When Ir$_2$Mg$_2$SrB [P4/mmm] is calculated with DFT-r2SCAN, the reflectance at 450 nm is 36 %, the reflectance at 550 nm is 31 %, the reflectance at 633 nm is 45 % and the reflectance at 650 nm is 46 %.

We ran DFT-r2SCAN on AlPdZr [Cmcm] and found that its mean Bader atomic volume of zirconium is 15.1 Å3, its mean Bader atomic volume of palladium is 25.6 Å3 and its mean Bader atomic volume of aluminum is 12.3 Å3.

When InBiO$_2$ [P6$_3$/mmc] is calculated with DFT-r2SCAN, the reflectance trough wavelength is 560 nm and the dip reflectance is 29 %.

When junitoite (CaZn$_2$Si$_2$O$_7$·H$_2$O) is calculated with DFT-r2SCAN, the shear modulus μ is 42.4 GPa, the elastic modulus is 112 GPa, the transverse contraction ratio is 0.32, the density is 3.53 g/cm^3, the modulus of hydrostatic compression is 101 GPa and the universal anisotropy factor A$_U$ is 0.06. Measurements on CaZn2Si2O7(H2O) (junitoite) find a density of 3.5 g/cm³.

When plumboselite (Pb$_3$O$_5$Se) is calculated with DFT-HSE06, the calculated E$_g$ (direct) is 3.58 eV, the calculated band-gap energy (incl. SOC) is 3.36 eV and the calculated direct gap E$_g$,dir with spin-orbit coupling included is 3.36 eV.

We ran DFT-r2SCAN on recoil-free γ-ray resonance absorption by tin-119 in SnGaRh$_2$ [P4/mmm] and found that its tin isomer shift referenced to SnO$_2$ or CaSnO$_3$ is 1.58 mm/s, its Sn Mössbauer ΔE$_Q$ is 0.91 mm/s, its main component V$_{zz}$ of the EFG tensor at Sn is -11.0 ×10²¹ V/m² and its quadrupole asymmetry parameter for tin is 0.00.

We ran DFT-r2SCAN on NbMg$_2$B$_6$ [P6/mmm] and found that its mean Bader atomic volume of magnesium is 4.7 Å3, its mean Bader atomic volume of niobium is 12.5 Å3 and its mean Bader atomic volume of boron is 10.3 Å3.

When Cd$_2$Si$_2$As$_3$P [C2] is calculated with DFT-r2SCAN, the effective electron mass at 11° to the ab-plane normal is 0.18 m₀, the m$_e$* along b is 0.19 m₀ and the effective mass of electrons at an angle of 11° to the crystallographic a axis is 0.24 m₀.

We ran r2SCAN+U on Sc$_2$Co$_2$Ca$_5$O$_{12}$ [C2] and found that its compression modulus is 116 GPa.

When SnHgTlKTe$_4$ [I222] is calculated with r2SCAN+rVV10 shifted to the HSE06 gap, the calculated absorption onset energy minus bandgap is 0.13 eV, the energy at which direct absorption first reaches 10 per micrometre is 1.86 eV, the direct optical absorption coefficient α at λ = 589 nm is 20 per μm and the ideal solar conversion efficiency of a 0.5 micron thick PV cell without phonon-assisted absorption is 28.4 %.

We ran DFT-r2SCAN on In$_3$Au$_{10}$Ca$_4$ [Cmce] and found that its elastic modulus c$_{11}$ is 108 GPa, its elastic modulus c$_{12}$ is 65.3 GPa, its elastic modulus c$_{13}$ is 60.9 GPa, its elastic modulus c$_{22}$ is 124 GPa, its elastic modulus c$_{23}$ is 67.5 GPa and its elastic modulus c$_{33}$ is 125 GPa.

When Mg$_2$YLa$_5$ [I4/mmm] is calculated with DFT-r2SCAN, the electronic DOS at the Fermi energy is 1.22 per eV per atom.

When OsGaO$_4$ [I4$_1$md] is calculated with DFT-r2SCAN, the real part of the dielectric function at 633 nm is 4.8 and the imaginary permittivity ε″ at 633 nm is 12.

When YPdPtIn [P-3m1] is calculated with DFT-r2SCAN, the (ρλ)_max (worst transport axis) is 22.2 ×10⁻¹⁶ Ω m².

When InNbHfC [P-3m1] is calculated with DFT-r2SCAN, the DOS at the Fermi level (SOC included) is 0.25 per eV per atom.

When Ag$_4$MgCa$_5$ [P4/mmm] is calculated with DFT-r2SCAN, the reflectance at 450 nm is 58 %, the reflectance at 550 nm is 59 %, the reflectance at 633 nm is 68 % and the reflectance at 650 nm is 68 %.

We ran DFT-r2SCAN on PtLaP [I4$_1$md] and found that its interband imaginary permittivity ε″ at 3 eV is 10 and its interband imaginary permittivity ε″ at 5 eV is 8.3.

We ran r2SCAN+rVV10 on PtSr$_2$Ba$_2$ [C2/m] and found that its compression modulus is 13 GPa.

We ran DFT-r2SCAN on Ta$_6$Mg$_3$O$_{11}$ [P-3m1] and found that its Pugh's ductility index (B/G) is 2.02, its longitudinal wave speed c$_L$ is 6.01 km/s, its speed of sound (transverse waves) is 3.28 km/s, its average speed of sound is 3.66 km/s, its Debye temp. is 479 K and its minimum lattice thermal conductivity is 1.3 W/m-K.

When ZnNi$_3$ [C2/m] is calculated with DFT-r2SCAN, the calculated energy gap is 0.00 eV.

When BiAg$_8$Te$_6$ [R-3] is calculated with r2SCAN+rVV10, the electronic DOS at the Fermi energy is 0.47 per eV per atom.

We ran DFT-r2SCAN on Cu$_2$YF$_8$ [I422] and found that its main component V$_{zz}$ of the EFG tensor at Y is 2.49 ×10²¹ V/m², its quadrupole asymmetry parameter for yttrium is 0.00, its main component V$_{zz}$ of the EFG tensor at Cu is -19.7 ×10²¹ V/m², its quadrupole asymmetry parameter for copper is 0.03, its magnitude of the Cu quadrupole coupling constant is 105 MHz and its highest Cu NQR frequency is 52.3 MHz.

We ran DFT-r2SCAN on V6Ru5Ir [P2/m] and found that its Fermi-level DOS projected onto V 3d orbitals (per eV per V atom) is 0.59, its Fermi-level DOS projected onto Ru 4d orbitals (per eV per Ru atom) is 0.20 and its Fermi-level DOS projected onto Ir 5d orbitals (per eV per Ir atom) is 0.26.

When Al$_4$MgSc$_5$ [P4/mmm] is calculated with DFT-r2SCAN, the unscreened Drude plasma energy is 3.02 eV, the unscreened plasma energy (minimum over polarisation directions) is 2.39 eV, the lowest plasmon excitation energy is 14.01 eV, the plasmonic FOM (−Re ε/Im ε) at 633 nm is 0.10, the absorptance averaged over the solar spectrum in the opaque limit is 43 % and the T$_{vis}$ of a 10 nm film is 19 %.

We ran r2SCAN+rVV10 on C$_{16}$H$_{12}$NiO$_{12}$ [P-1] and found that its atomic volume is 8.9 Å^3/atom. Experiment gives C16H12NiO12 (P-1) a volume of 9.52 Å³/atom (298 K, diffraction).

We ran DFT-r2SCAN on Sn$_2$AuPd$_3$La$_2$ [P3m1] and found that its elastic modulus c$_{11}$ is 134 GPa, its elastic modulus c$_{12}$ is 74.4 GPa, its elastic modulus c$_{13}$ is 64.6 GPa, its elastic modulus c$_{33}$ is 98.6 GPa, its elastic modulus c$_{44}$ is 32.2 GPa and its elastic modulus c$_{14}$ is 3.8 GPa.

We ran r2SCAN+rVV10 on AgSb$_2$ [P-3m1] and found that its DOS at the Fermi level (SOC included) is 0.40 per eV per atom.

When MnBeK$_2$Cl$_6$ [R32] is calculated with DFT-HSE06, the calculated energy gap is 4.96 eV.

When PdAg$_2$P$_2$O$_7$ [C2/c] is calculated with DFT-r2SCAN, the average Bader charge of Ag is 0.73 e, the average Bader charge of Pd is 1.01 e, the average Bader charge of P is 3.86 e and the average Bader charge of O is -1.46 e.

When HfTa2Pd9 [I4/mmm] is calculated with DFT-r2SCAN, the mean Bader atomic volume of hafnium is 12.5 Å3, the mean Bader atomic volume of tantalum is 13.1 Å3 and the mean Bader atomic volume of palladium is 16.3 Å3.

We ran r2SCAN+rVV10 on C$_{12}$H$_{11}$ClFeO [P2$_1$] and found that its electron effective mass for density of states calculations is 4.2 m₀, its effective DOS N$_c$ (T = 300 K) is 2.1e+20 cm⁻³, its energy of the next conduction band above the lowest one is 0.07 eV, its m$_{dh}$* is 29 m₀, its effective valence band density of states (300 K) is 4e+21 cm⁻³ and its energy separation between the two highest valence bands is 0.00 eV.

We ran DFT-r2SCAN on Rh$_3$PaH [Pm-3m] and found that its atomic volume is 13.5 Å^3/atom.